crystal; space group; system; theory; remark; result; experimental value
h-boron nitride; P6_3/mmc, no. 194; -2.25% biaxial strain parallel to (0001); PBE0; -; calculated minimum direct band gap 5.761 eV; BN (hexagonal (layered), P63/mmc): smallest direct gap 6.42 eV (film, 300 K, photocurrent excitation spectroscopy)
rhombohedral In5Cl9; R-3c, no. 167; under an applied pressure of 1.5 GPa; HSE06@PBE; -; calculated minimum direct band gap 3.498 eV; -
β-germanium monotelluride; -; -; DFT-PBEsol; -; bulk elastic modulus 56 GPa; GeTe (R3m): bulk modulus 36.7 GPa (resonant ultrasound spectroscopy at room temperature)
orthorhombic Zr3TiO8; C222, no. 21; -; DFT-PBEsol; -; average volume per atom 13.5 Å3/atom; -
Co3S4; Fd-3m; +1.5% biaxial strain in the (110) plane; DFT-PBE; -; "crystal density 4.980 g/cm3; mean nearest-neighbor separation 2.176 angstrom; min. Co–1NN distance 2.138 angstrom; largest Co–ligand distance in the first coordination shell 2.274 angstrom; (110) out-of-plane strain -1.425 %"; unstrained Co3S4 (linnaeite, spinel type, Fd-3m): density 4.8772 g/cm³ (298 K, X-ray diffraction)
monoclinic Ba4Y2ScGaSe10; Cm, no. 8; -; DFT-r2SCAN; -; average Ga-site bond length (5 nearest neighbors) 2.715 angstrom; -
rhombohedral PbCdSeTe; R3m, no. 160; under an applied pressure of 2 GPa; DFT-PBEsol; -; "lattice constant a 4.227 angstrom; c 20.57 angstrom; crystal density 8.235 g/cm3; mean nearest-neighbor separation 2.907 angstrom"; -
γ′-Fe2Ni2N; -; +2.4% biaxial strain in (001), no Poisson relaxation; DFT-PBE; -; "mean nearest-neighbor separation 2.069 angstrom; min. Fe–1NN distance 1.900 angstrom; largest Fe–ligand distance in the first coordination shell 2.718 angstrom"; -
tetragonal Ag2CuAl; I-4m2, no. 119; -; rVV10; -; average volume per atom 15.9 Å3/atom; -
tetragonal ScCu2; I4/mmm, no. 139; -; PET-OMat-S (machine-learned potential); without LO-TO splitting; highest phonon wavenumber at q = 0 (without LO–TO splitting) 252 1/cm; -
rhombohedral CdMnC2O6; R-3, no. 148; -; DFT-r2SCAN; -; magnetic moment 0.00 Bohr magnetons per atom; -
tetragonal LaAuTi2O6; P4/mmm, no. 123; -; HSE03; -; calculated electronic band gap 2.23 eV; -